First-principles data

1. ordered Ba0.5Sr0.5TiO3 [P4/mmm], +1.2% uniaxial strain along [100]: HSE06 hybrid DFT calculated Eg 3.2 eV [expt.: Ba0.5Sr0.5TiO3 (alloy, Pm-3m): optical gap 3.2 eV (film, spin-coated at 8000 rpm on Si(100), annealed 850 C, reflectance Tauc plot)]
2. AlAg [Pm], +3% biaxial strain in the (001) plane: DFT (PBEsol) V/N 17 Å3/atom [expt.: unstrained AlAg (R-3m): volume 17.18 Å³/atom (diffraction)]
3. Ni4CoSi10 [I4/mmm], -1% biaxial strain in the (001) plane: DFT (PBE) cell length a 3.797 Å, c 27.46 Å, density 4.819 g/cm^3, average nearest-neighbour interatomic distance 2.330 Å, minimum first-shell distance around Si 2.319 Å, longest Si–neighbour distance in the first coordination sphere 2.764 Å
4. TiZr2N3 [P-3m1]: DFT (PBEsol) calculated Eg 0.0 eV
5. Ta2TiSi6 [C222]: PW91 V/N 15 Å3/atom
6. CdMg5O6 [C2/m], +0.75% biaxial strain in the (001) plane: DFT (PBEsol) longest Cd–neighbour distance in the first coordination sphere 2.290 Å, lattice strain perpendicular to the (001) planes -0.389 %
7. MnCrTe2 [Pmma], started as Pmma: MACE-MPA-0 (machine-learned potential) (remark: doubtful: it relaxed to a cell whose proportions differ from the given one's by over 8%) heat of formation -0.1 eV atom⁻¹
8. Cd4Te3Se [P-43m]: bond-order (force field) V/N 32 Å3/atom
9. AlInGaScO6 [Cm]: RPBE calculated Eg 3.0 eV
10. SnAu4Sb [R3]: PET-MAD-S 1.6 (machine-learned potential) V/N 21 Å3/atom
11. FeCoB [Fmmm]: DFT-LDA (remark: doubtful: it includes the strain energy of another functional's geometry) heat of formation -0.4 eV atom⁻¹
12. ordered Sn0.1Si0.9 [I-4m2]: DFT (PBE) bulk modulus B 81 GPa
13. HAsTe3 [R-3], at 2 GPa: DFT-LDA N(E) within ~0.2 eV of EF 0.446 states/eV per atom
14. Al3TaLaSr3O12 [Amm2], +1.6% uniaxial strain along [100]: DFT (PBEsol) cell length a 3.941 Å, lattice parameter b 10.79 Å, c 10.82 Å, density 6.178 g/cm^3, average nearest-neighbour interatomic distance 2.041 Å, minimum first-shell distance around O 1.869 Å
15. tin(IV) nitride (Sn3N4) [P63]: PET-OMAD-S (machine-learned potential) transverse sound velocity vt of the polycrystalline aggregate 2.447 km/s, elastic-constant Debye temperature TD 321.5 K
16. ordered In0.5Ga0.5AlO3 [R3], at 2.5 GPa: DFT (PBEsol) V/N 10 Å3/atom
17. ordered Sn0.2Si0.8C [R3m], +2% biaxial strain in the (10-10) plane, other dimensions held: DFT-LDA average nearest-neighbour interatomic distance 1.918 Å, minimum first-shell distance around Sn 2.062 Å, longest Sn–neighbour distance in the first coordination sphere 2.226 Å
18. ordered Ge0.3Si0.7 [Cm], +2.4% uniaxial strain along [100]: DFT (PBE) calculated Eg 0.4 eV [expt.: Ge0.3Si0.7 (alloy, amorphous): optical gap 1.5 eV (film, hydrogenated (a-Si1-xGex:H))]
19. β-silicon nitride: r2SCAN meta-GGA (remark: doubtful: it includes the strain energy of another functional's geometry) E − E(P31c) -3.30 meV atom⁻¹
20. LiBeP [P4/nmm], on the lattice of LiBeAs: PBE+D3(BJ) bulk modulus B 46 GPa
21. Cd3Tl [R-3m]: LAK N(E) within ~0.2 eV of EF 0.349 states/eV per atom
22. ScHf2NbO8 [Cmm2]: DFT-LDA density 7.301 g/cm^3, average nearest-neighbour interatomic distance 2.001 Å, cell length a 6.680 Å, lattice parameter b 6.751 Å, c 6.283 Å, average Sc-site bond length (6 nearest neighbors) 2.086 Å
23. BaTaO3 [Pm-3m], -2% biaxial strain in the (111) plane: r²SCAN+rVV10 V/N 13 Å3/atom
24. In2AsSb [P3m1]: optB88-vdW heat of formation -0.1 eV atom⁻¹
25. HfZrO4 [P-4m2], +2.4% uniaxial strain along [001]: DFT (PBEsol) elastic strain energy 5.262 meV atom⁻¹, uniaxial stress (tension positive) 6.562 GPa
26. ordered Ta0.5Nb0.5N [Imm2]: r2SCAN meta-GGA V/N 11 Å3/atom
27. K3BiCl6 [Fm-3m]: DFT-LDA heat of formation -1.7 eV atom⁻¹
28. butter of antimony (SbCl3) [R-3], at 1 GPa: DFT-LDA V/N 27 Å3/atom
29. magnesium metavanadate (MgV2O6) [C2/m], at 2 GPa: mBJ directionally averaged hole effective mass (harmonic mean) 2.286 m_0
30. FeVPr2O6 [P21/c]: r2SCAN meta-GGA (remark: 4f levels left out) calculated band gap on the k-point mesh, which may exceed the true gap (0 if below 0.1 eV) 0.13 eV
31. FeRuSc2O6 [R3]: DFT (PBE) N(E) within ~0.2 eV of EF 0.587 states/eV per atom, largest local magnetic moment (spin contribution) 3.647 Bohr magnetons
32. Mg2ZnO3 [I4/mmm], -1.6% uniaxial strain along [100]: PBE0@PBE calculated min. direct gap 5.781 eV